Q: What does r2SCAN give for Na2ScPuS4 (P2/m)?
A: The net magnetic moment μ is 0.00 μB per atom.

Q: What does r2SCAN give for IrPd3Sn4 (Pm)?
A: The average Bader volume of Ir is 21.8 Å^3, the average Bader volume of Pd is 19.1 Å^3 and the average Bader volume of Sn is 18.7 Å^3.

Q: What does r²SCAN+U+rVV10 shifted to the HSE06 gap give for RbSn2VBr8 (P-1)?
A: The computed onset–gap separation (E_onset − E_gap) is 0.13 eV, the direct absorption edge (α = 10 μm⁻¹) is 4.42 eV, the linear absorption coefficient (direct transitions, 589 nm) is 9.5 per μm and the ideal solar cell efficiency for a 0.5 μm thick absorber with direct absorption only is 19.0 %.

Task: estimate the r2SCAN result for Ca2PdPt4Sn3 (P-4m2).
Answer: interband part of Im ε(ω) at a photon energy of 0.5 eV 90, interband part of Im ε(ω) at a photon energy of 0.75 eV 50, interband part of Im ε(ω) at a photon energy of 1 eV 31, interband part of Im ε(ω) at a photon energy of 1.25 eV 24, interband part of Im ε(ω) at a photon energy of 1.5 eV 21 and interband part of Im ε(ω) at a photon energy of 2 eV 14

Q: What does r²SCAN+U give for monoclinic double perovskite Lu2NiMnO6?
A: The K/G is 2.11, the longitudinal wave speed c_L is 6.10 km/s, the transverse elastic wave velocity v_t is 3.29 km/s, the average speed of sound is 3.67 km/s, the Debye characteristic temperature is 499 K and the minimum lattice contribution to the thermal conductivity is 1.5 W/(m K).

Q: What does r2SCAN give for Co3IrSi2 (Pmc21)?
A: The computed SOC-corrected band gap is 0.00 eV.

Task: estimate the r2SCAN result for Sr2RhF7 (P21/c).
Answer: E_f -3.29 eV atom⁻¹

Q: What does r2SCAN give for Mg2ScNb3N6 (C2/m)?
A: The bulk modulus B is 238 GPa.

Q: What does r2SCAN give for Sr5Pt2Ga5 (C2/m)?
A: The average Bader volume of Sr is 21.2 Å^3, the average Bader volume of Pt is 32.4 Å^3 and the average Bader volume of Ga is 32.5 Å^3.

Task: estimate the r²SCAN+U result for Ca2TaVO6 (P21/c).
Answer: tantalum 5d occupation number per atom 2.4, centroid of the occupied Ta 5d PDOS (E_VBM = 0) -5.46 eV, vanadium 3d occupation number per atom 3.1, centroid of the occupied V 3d PDOS (E_VBM = 0) -2.37 eV, oxygen 2p occupation number per atom 5.1 and centroid of the occupied O 2p PDOS (E_VBM = 0) -3.99 eV

Q: What does r²SCAN+rVV10 shifted to the HSE06 gap give for Cs8Bi2Te (Immm)?
A: The refractive index n_a at 589 nm is 3.00, the index of refraction along b at a wavelength of 589 nm is 3.23 and the refractive index n in the crystallographic c direction at λ = 589 nm is 2.98.

Task: estimate the r²SCAN+U result for CuCoRhF6 (Pc).
Answer: fluorine 2p occupation number per atom 5.7 and centroid of the occupied F 2p PDOS (E_F = 0) -6.34 eV

Task: estimate the r²SCAN+rVV10 result for BaBi2S4 (Cmcm).
Answer: effective mass of electrons 0.31 m₀

Q: What does HSE06 give for CrO(PO4) (Pnma)?
A: The maximum absolute local magnetic moment on Cr (atomic-sphere integration) is 0.85 Bohr magnetons and the maximum absolute local magnetic moment on O (atomic-sphere integration) is 0.21 Bohr magnetons.

Task: estimate the r²SCAN+rVV10 shifted to the HSE06 gap result for Bi2S2ICl (Pmm2).
Answer: computed onset–gap separation (E_onset − E_gap) 0.30 eV, direct absorption edge (α = 10 μm⁻¹) 2.27 eV, linear absorption coefficient (direct transitions, 589 nm) 0.92 per μm and ideal solar cell efficiency for a 0.5 μm thick absorber with direct absorption only 17.4 %

Task: estimate the r2SCAN result for K2Ba2O3 (C2/m).
Answer: band gap E_g neglecting spin-orbit coupling (r2SCAN) 1.37 eV

Q: What does r²SCAN+U give for Co4Ta2O9 (P-3c1)?
A: The m_n* parallel to the (001) plane is 11 m₀ and the electron effective mass along [001] is 20 m₀.

Task: estimate the r²SCAN+rVV10 result for NiCo3Se8 (C2/m).
Answer: interband part of Im ε(ω) at a photon energy of 3 eV 11 and interband part of Im ε(ω) at a photon energy of 5 eV 5.8

Task: estimate the r2SCAN result for LaInGe2 (P4/mmm).
Answer: abs. cross section per particle volume (small sphere in water, 400–700 nm) 15 μm²/μm³ and abs. cross section per particle volume (small sphere in water, 700–1350 nm) 2.8 μm²/μm³

Task: estimate the r2SCAN result for LaErS3 (P21/m).
Answer: average Bader volume of La 20.5 Å^3, average Bader volume of Er 14.9 Å^3 and average Bader volume of S 27.4 Å^3

Q: What does r²SCAN+rVV10 give for La4YP5 (I4/m)?
A: The E_f is -1.81 eV atom⁻¹.

Q: What does r²SCAN+rVV10 give for La6Sb3Se2S (C2/m) (remark: metallic, and in good metals electrons carry most of the heat)?
A: The K/G is 1.80, the longitudinal wave speed c_L is 4.31 km/s, the transverse elastic wave velocity v_t is 2.44 km/s, the average speed of sound is 2.71 km/s, the Debye characteristic temperature is 257 K and the minimum lattice contribution to the thermal conductivity is 0.52 W/(m K).

Q: What does r2SCAN give for Zr2PtAl3 (R-3m)?
A: The average Bader volume of Zr is 16.1 Å^3, the average Bader volume of Pt is 31.0 Å^3 and the average Bader volume of Al is 13.4 Å^3.

Q: What does r²SCAN+rVV10 give for (C4H4N2)(C4H4O4) (P-1)?
A: The H–O nearest-neighbor distance is 1.03 Å, the C–H nearest-neighbor distance is 1.08 Å, the C–O nearest-neighbor distance is 1.22 Å and the C–N nearest-neighbor distance is 1.33 Å.

Task: estimate the r2SCAN result for FePdAu (I4mm).
Answer: plasma frequency 6.43 eV, r.m.s. Fermi speed 5.68 ×10⁵ m/s, ρλ 8.81 ×10⁻¹⁶ Ω m², lowest plasma frequency ω_p 6.25 eV, maximum Drude plasma frequency 6.53 eV and ρ × λ (best axis) 8.01 ×10⁻¹⁶ Ω m²

Task: estimate the r2SCAN result for Au2Be (I4/mmm).
Answer: spectral width of the hyperbolic regime 0.00 eV and interband ε_2 averaged over 800–2500 nm 28

Q: What does r²SCAN+rVV10 give for SiBiP (P3m1)?
A: The average volume per atom is 24.8 Å3/atom.

Q: What does r²SCAN+U give for CePO4 (P21/c)?
A: The electron effective mass m_e* along the b direction is 25 m₀, the electron effective mass in a direction tilted 6 degrees from the a axis is 25 m₀ and the electron effective mass at 6° from c* is 45 m₀.

Q: What does r²SCAN+U give for MnSO4 (Pnma)?
A: The max. atomic-sphere spin moment m_s is 4.22 Bohr magnetons, the mean spin splitting ⟨ΔE_s⟩ of the filled bands (topmost 1 eV) is 0.006 eV, the mean spin-splitting energy over the first 1 eV of the unoccupied bands is 0.007 eV and the stabilization energy of the best altermagnetic state over the best competing magnetic state is 1.1 meV per magnetic atom.
In experiments on MnSO4 (Cmcm), the ordered moment is 4.8 μB (for Mn, at 4.2 K, by neutron diffraction, on a polycrystal).

Q: What does r2SCAN give for YMgPdPt (F-43m)?
A: The abs. cross section per particle volume (small sphere in water, 400–700 nm) is 37 μm²/μm³ and the abs. cross section per particle volume (small sphere in water, 700–1350 nm) is 3.7 μm²/μm³.

Q: What does r²SCAN+rVV10 give for RbTlB2Cl8 (P-3)?
A: The convex hull distance ΔE_hull is 24 meV atom⁻¹, the cohesive energy is 3.59 eV atom⁻¹, the density ρ is 3.09 g/cc and the formation energy with SOC is -1.380 eV atom⁻¹.

Q: What does r2SCAN give for LaRhSn (Pnma)?
A: The interband ε_2 averaged over 800–2500 nm is 35.